Formula & Space group & System & Functional & Remark & Result & observed \\
\hline
MgCd2ZnS4 & Pmmm & at 6 GPa & SevenNet-0 (machine-learned potential) & - & volume 18.0 A^3/atom & - \\
NiCu$_2$ & Fm$\bar{3}$m, no. 225 & - & PBEsol & - & formation enthalpy 0.50 eV/atom & - \\
Cu6AlPb & Pmm2 & - & PET-OMAD-S (machine-learned potential) & - & VRH shear modulus G 42.76 GPa; E$_{VRH}$ 113.7 GPa & - \\
NaMn$_2$InTe$_4$ & I$\bar{4}$2m, no. 121 & under uniaxial strain of +3% in the [110] direction & PBE & - & volume 34.9 A^3/atom & - \\
BC8 Sn & - & - & revTPSS & doubtful: it includes the strain energy of another functional's geometry & ΔE vs. the cubic diamond phase 42.40 meV per atom & - \\
alpha-Ga$_2$O$_3$ & R$\bar{3}$c, no. 167 & (0001) in-plane biaxial strain of +0.5% & PBE & - & out-of-plane strain ε$_⊥$ for the (0001) orientation -0.352 % & - \\
TiSi$_3$O$_8$ & Cmmm, no. 65 & - & PBEsol & - & volume 8.5 A^3/atom & - \\
Ga$_2$AlN$_3$ & Imm2, no. 44 & under uniaxial strain of -1% in the [010] direction & r²SCAN & - & harmonic mean of the directional hole effective masses 0.529 m_0; E$_{strained}$ − E$_{unstrained}$ 1.088 meV per atom; tension-positive uniaxial stress -3.171 GPa & - \\
TaVMoO$_8$ & Cm, no. 8 & under uniaxial strain of +2% in the [001] direction & HSE06 & - & calculated smallest direct gap 2.779 eV & - \\
cubic SrTiO$_3$ & - & shear strain of +2.25% between the [110] and [001] directions & vdW-DF-C09 & without LO-TO splitting & maximum zone-center phonon frequency (no LO-TO splitting) 554 cm-1 & unstrained SrTiO3 (cubic perovskite, Pm-3m): highest zone-centre phonon = 546 cm⁻¹ (earlier experimental reports) \\
2H-WS2 & P63/mmc & - & rVV10 & - & lowest zone-center optical phonon frequency (negative if imaginary) 23.95 cm-1 & - \\
ordered Cd$_{0.5}$Zn$_{0.5}$Se & P3m1, no. 156 & - & LDA & - & calculated energy gap 0.62 eV & Cd0.5Zn0.5Se (alloy, F-43m): band gap = 2.1 eV (experimental value quoted from Adachi's 2009 compilation) \\